Computed values

compound & symmetry & system & experimental value & theory & result \\
\hline
Ti3Pt3ZnSb2 & Imm2 & - & - & r2SCAN & net spin moment 0.0 Bohr magnetons per atom \\
Ir3Al2Si4 & C2/m & - & - & r2SCAN & mean atomic volume 15 A^3/atom \\
RbCrH3 & P6_3/mmc & - & - & r2SCAN & maximum local moment m_max 2.82 μ_B; magnetisation μ0M 0.00 T; absolute value of the spin polarization at EF 0.0 %; energy of the lowest non-ferromagnetic order relative to the ferromagnetic state -4 meV per magnetic atom \\
YAgS2 & P2_12_12_1 & - & - & HSE06 & calculated minimum direct band gap 2.51 eV \\
MnOsO4 & I41md & - & - & r2SCAN+U & ρ 8.07 g cm⁻³; density of states at the Fermi energy 0.284 per eV per atom \\
GdCrS3 & Pnma & - & - & PBE & calculated minimum direct band gap 0.61 eV \\
BaSrTaMoO6 & F-43m & - & - & r2SCAN+rVV10 & ρ 7.44 g cm⁻³; energy of cohesion 6.60 eV atom⁻¹ \\
ordered BaHf0.5Zr0.5O3 & Fm-3m & - & - & r2SCAN & mean atomic volume 15 A^3/atom \\
IrBe & Pm-3m & - & - & PBE & compression modulus 255 GPa \\
Lu2Pt3Si & P-1 & - & - & r2SCAN & mean atomic volume 18 A^3/atom \\
MnGaGe & P4/nmm & - & ordered moment = 1.66 μB (Cu2Sb type, for Mn, M(I) site), saturation magnetisation = 0.417 T (293 K) & r2SCAN+rVV10 & maximum local moment m_max 3.10 μ_B; magnetisation μ0M 0.00 T; absolute value of the spin polarization at EF 0.0 %; energy of the lowest non-ferromagnetic order relative to the ferromagnetic state -4 meV per magnetic atom \\
Na4AgWO6 & C2/m & - & - & r2SCAN & maximum local moment m_max 0.38 μ_B; magnetisation μ0M 0.00 T; energy of the lowest non-ferromagnetic order relative to the ferromagnetic state -49 meV per magnetic atom \\
iron thiosilicate & Fd-3m & - & Fe2SiS4 (Pnma): volume = 18.54 Å³/atom (diffraction) & PBE & mean atomic volume 15 A^3/atom \\
ordered Mg0.5Cd0.5Po & R3m & - & - & r2SCAN+rVV10 & mean atomic volume 37 A^3/atom \\
rubidium chlorate & R3m & - & - & r2SCAN & compression modulus 20 GPa \\
alpha-Zr2N2S & - & - & Zr2N2S (P63/mmc): optical gap = 2.9 eV (film, nanostructure, 99 nm, ellipsometry) & HSE06 & calculated band gap 1.4 eV \\
caesium lead chloride & P-1 & - & - & HSE06 & calculated band gap 4.6 eV \\
Li2ZrI6 & P-31m & - & - & r2SCAN+rVV10 & mean atomic volume 33 A^3/atom \\
FeBe & P6_3/mmc & - & - & r2SCAN & mean atomic volume 10 A^3/atom \\
K3Na2Se4I & R-3m & - & - & DD-r2SCANH with spin-orbit coupling & DD-r2SCANH minimum direct gap minus fundamental gap 0.00 eV \\
disilicon dinitride oxide & I4/m & - & Si2ON2 (sinoite, Cmc21): formation enthalpy = -887.5 kJ/mol (298.15 K) & r2SCAN & heat of formation -1.8 eV atom⁻¹ \\
Bi2Ge2Te3Se2 & P-3m1 & - & - & r2SCAN+D4 & net spin moment 0.0 Bohr magnetons per atom \\
Cr2WO6 & P-31m & - & Cr2WO6 (P42/mnm): volume = 10.35 Å³/atom (diffraction) & r2SCAN & mean atomic volume 10 A^3/atom \\
Co16C & Im-3m & - & - & r2SCAN & maximum local moment m_max 2.06 μ_B; magnetisation μ0M 1.83 T; absolute value of the spin polarization at EF 70 %; energy of the lowest non-ferromagnetic order relative to the ferromagnetic state 198.1 meV per magnetic atom \\
CsFeO2 & P41212 & transition: Néel & - & r2SCAN+U fit to orders & Curie-Weiss temperature from energy mapping -1511 K; magnon bandwidth from energy mapping 142 meV; magnon velocity from energy mapping 45.7 km/s \\
barium metatitanate & Cmcm & - & BaTiO3 (R3m): volume = 12.85 Å³/atom (diffraction) & r2SCANh & mean atomic volume 18 A^3/atom \\
K2BaSiO4 & I4/mcm & compare: mixture & - & PBEsol against the same mixture & PBEsol energy relative to the mixture of competing phases 49 meV atom⁻¹ \\
Ca2HgWO6 & P2_1/c & - & - & r2SCAN & mean atomic volume 13 A^3/atom \\
LiMgOs2O8 & Cmmm & - & - & r2SCAN & heat of formation -1.5 eV atom⁻¹ \\
PdAu3Bi2 & R-3m & - & - & PBE & ρ 14.35 g cm⁻³; formation energy ΔEcp relative to the most competing phases 54 meV atom⁻¹; energy of cohesion 3.06 eV atom⁻¹; density of states at the Fermi energy 0.57 per eV per atom \\
lithium manganese hydroxyphosphate & P-1 & - & - & r2SCAN & heat of formation -2.2 eV atom⁻¹ \\
Na2ZnSnS4 & I-4 & - & - & HSEsol & net spin moment 0.0 Bohr magnetons per atom \\